Calculated properties

DFT-PBEsol gives alpha-gallia (biaxial ε∥ = +0.8%, (0001) plane) a volume of 9.8 Å³/atom. Measurements on unstrained Ga2O3 (C2/m) find a volume of 10.44 Å³/atom (273 K, diffraction).